Computed values

Q: What does PET-MAD-S 1.6 (machine-learned potential) give for zincblende CuBr (remark: without LO-TO splitting)?
A: The highest phonon wavenumber at q = 0 (without LO–TO splitting) is 136 cm⁻¹.
Experimentally, it has a highest zone-centre phonon of 138 cm⁻¹ (single crystal, 80 K, Raman).

Q: What does GGA-PBEsol give for Hf2ZrRh (space group P4/mmm) (remark: without LO-TO splitting)?
A: The highest phonon wavenumber at q = 0 (without LO–TO splitting) is 188 cm⁻¹.

Q: What does optB88-vdW give for Al3TaTi2 (space group No. 65) (remark: without LO-TO splitting)?
A: The highest phonon wavenumber at q = 0 (without LO–TO splitting) is 303 cm⁻¹.

Task: estimate the PET-MAD-S 1.6+D3(BJ) (machine-learned potential) result for ZnPS3 (space group No. 12) (remark: without LO-TO splitting).
Answer: highest phonon wavenumber at q = 0 (without LO–TO splitting) 545 cm⁻¹
Experimentally, it has a highest zone-centre phonon of 577.5 cm⁻¹ (293 K, Raman).

Task: estimate the GGA-PBEsol result for ordered Mg0.25Hg0.5Zn0.25Te (space group No. 160) (remark: without LO-TO splitting).
Answer: highest phonon wavenumber at q = 0 (without LO–TO splitting) 260 cm⁻¹

Task: estimate the r²SCAN result for In2Pd3 (space group No. 139) (remark: without LO-TO splitting).
Answer: highest phonon wavenumber at q = 0 (without LO–TO splitting) 167 cm⁻¹

Q: What does GGA-PBEsol give for Ca2SrF6 (space group No. 162) (+1.6% biaxial strain parallel to (0001), zero out-of-plane strain) (remark: without LO-TO splitting)?
A: The highest phonon wavenumber at q = 0 (without LO–TO splitting) is 368 cm⁻¹.

Task: estimate the LDA+U result for MoVF6 (space group No. 148) (remark: doubtful: it relaxed to a cell whose proportions differ from the given one's by over 8%; without LO-TO splitting).
Answer: highest phonon wavenumber at q = 0 (without LO–TO splitting) 545 cm⁻¹

Task: estimate the HSE result for TaAlBa2O6 (space group No. 225) (remark: without LO-TO splitting).
Answer: highest phonon wavenumber at q = 0 (without LO–TO splitting) 798 cm⁻¹

Task: estimate the GGA-PBEsol result for GaCaP (space group No. 129) (remark: without LO-TO splitting).
Answer: highest phonon wavenumber at q = 0 (without LO–TO splitting) 361 cm⁻¹

Task: estimate the HSE result for Sr4N2HI (space group R-3m) (on the lattice of Ba4N2HI) (remark: without LO-TO splitting).
Answer: highest phonon wavenumber at q = 0 (without LO–TO splitting) 541 cm⁻¹

Q: What does optB88-vdW give for IrHf (space group No. 123) (remark: without LO-TO splitting)?
A: The highest phonon wavenumber at q = 0 (without LO–TO splitting) is 132 cm⁻¹.